Calculated properties

r2SCAN predicts that orthorhombic Ba2Zn3 [No. 71] has a density of 5.242 g/cm³, a mean distance to the nearest neighbour of 2.913 Å, a lattice constant a of 4.485 Å, a lattice constant b of 6.350 Å, a lattice constant c of 10.47 Å and a mean distance from the Ba site to its 15 nearest neighbours of 3.804 Å.
r2SCAN gives rhombohedral LiGePSe [No. 160] a density of 3.661 g/cm³, a mean distance to the nearest neighbour of 2.346 Å, a lattice constant a of 3.840 Å, a lattice constant c of 20.20 Å and a mean distance from the Li site to its 4 nearest neighbours of 2.434 Å.
Measurements on CePdP (P63/mmc) find a = 4.251, c = 7.81 Å. PBEsol predicts that hexagonal CePdP [No. 194] has a density of 7.974 g/cm³, a mean distance to the nearest neighbour of 2.624 Å, a lattice constant a of 4.147 Å, a lattice constant c of 7.758 Å and a mean distance from the P site to its 3 nearest neighbours of 2.395 Å.
r2SCAN predicts that InGa5N6 [P3m1] has a density of 6.293 g/cm³, a mean distance to the nearest neighbour of 1.957 Å, a lattice constant a of 3.238 Å, a lattice constant c of 15.91 Å and a mean distance from the N site to its 4 nearest neighbours of 1.986 Å.